Simulation summary

Q: What does PBEsol give for HfN (hafnium nitride) (Immm)?
A: The N(E) within ~0.4 eV of EF is 0.303 states/eV per atom.

Task: estimate the MACE-MPA-0 (machine-learned potential) result for a neutral Mg vacancy in MgZn2Te3 (Pmm2) (24-atom cell, from the pure elements).
Answer: defect formation enthalpy ΔHf 2.8 eV

Task: estimate the r2SCAN result for the (001) surface of W3Mo2 (C2/m) (5.0 Å film).
Answer: electron work function 3.8 eV

Task: estimate the PBEsol result for the (10-10) surface of IrCo3Ru2 (P-3m1) (9.1 Å film).
Answer: electron work function 4.7 eV

Task: estimate the r2SCAN result for a Nb-for-Sn substitution (Nb_Sn) in ZrSnSe4 (P2/m) (1 in 4).
Answer: N(E) within ~0.4 eV of EF 0.192 states/eV per atom

Q: What does PBE+D3(BJ) give for a two-dimensional structure of TaSTe (R3m) (2 layers) (remark: doubtful)?
A: The electron work function is 4.2 eV.

Task: estimate the HSE06 result for the (110) facet of sphalerite zinc telluride (10.9 Å film).
Answer: electron affinity χ 3.3 eV
In the lab, ZnTe (cubic, F-43m) shows an electron affinity of 3.53 eV (298 K).

Task: estimate the r2SCAN+D3(BJ) result for ZrNBr (zirconium nitride bromide) (Pmmn) (remark: doubtful).
Answer: hole conductivity effective mass (directional harmonic mean) 0.753 mₑ

Task: estimate the PET-OMat-S (machine-learned potential) result for the (100) facet of ordered CdS0.2Se0.8 (Imm2) (4.3 Å film).
Answer: specific surface energy 0.2 J m⁻²

Q: What does MACE-MPA-0 (machine-learned potential) give for KInTe2 (I4/mcm)?
A: The ΔEf is -0.7 eV atom⁻¹.

Q: What does PBE0@PBE give for a P-for-Se substitution (P_Se) in a sheet of MoSe2 (molybdenum diselenide) (7.14% P)?
A: The electron affinity χ is 4.7 eV.

Q: What does r2SCAN give for a neutral N vacancy (V_N) (next to 1 Ge and 2 Si) in ordered Ge1.5Si1.5N4 (P31c) (28-atom cell)?
A: The theoretical largest energy gap near the Fermi level is 1.209 eV and the theoretical highest occupied to lowest unoccupied eigenvalue gap is 0.409 eV.

Q: What does PBEsol give for a Se-for-P substitution (Se_P) in CdSnPSb (R3m) (1 in 7)?
A: The theoretical highest occupied to lowest unoccupied eigenvalue gap is 0.000 eV.

Task: estimate the PBE result for IrPd (P4/mmm).
Answer: theoretical density 16.74 g cm⁻³, average nearest-neighbor distance 2.751 angstrom, average nearest-neighbor distance around Pd (CN = 12) 2.757 angstrom and average nearest-neighbor distance around Ir (CN = 12) 2.757 angstrom

Q: What does r2SCAN give for the (100) facet of In3Cu5O4 (P2) (9.0 Å film) (remark: doubtful: it includes the strain energy of another functional's geometry)?
A: The specific surface energy is 0.4 J m⁻².

Q: What does LDA give for Ga3Al3P2As4 (P3m1) (remark: doubtful: it includes the strain energy of another functional's geometry)?
A: The ΔEf is -0.4 eV atom⁻¹.

Q: What does PBEsol give for a thin film exposing the (110) face of PtAl (about 13 Å thick)?
A: The electron work function is 4.8 eV.

Q: What does HSE06@PBE give for LiS (lithium disulfide) (P6_3/mmc)?
A: The theoretical band gap is 2.1 eV.

Q: What does PBEsol give for the (10-10) facet of bromellite (beryllium oxide) (7.0 Å film)?
A: The electron affinity χ is 1.4 eV.
Experimentally, BeO (P63mc) has an electron affinity of 1.5 eV.

Task: estimate the rev-vdW-DF2 result for SnBiSbTe4 (R3m) (remark: doubtful: the gap is so narrow that the bands may be inverted).
Answer: hole conductivity effective mass (directional harmonic mean) 0.076 mₑ

Task: estimate the PBEsol result for As substituting for Sn in bct Sn (I4/mmm) (1 in 32) (remark: doubtful).
Answer: substitution energy -0.1 eV

Task: estimate the LDA result for a sheet of BN (P-6m2) (2 layers).
Answer: theoretical band gap 4.3 eV
As measured, BN (P-6m2) has an optical gap of 6.15 eV (nanostructure, 1 layer, 4 K, deep-UV reflectance contrast).

Task: estimate the PBE result for the (001) surface of RuCu2 (I4/mmm) (5.8 Å film).
Answer: specific surface energy 1.6 J m⁻²

Task: estimate the PBEsol result for the (0001) facet of alpha-cobalt (P6_3/mmc) (7.9 Å film).
Answer: electron spin polarization in an energy window around EF -59.94 % and max. atomic spin moment ms 1.796 Bohr magnetons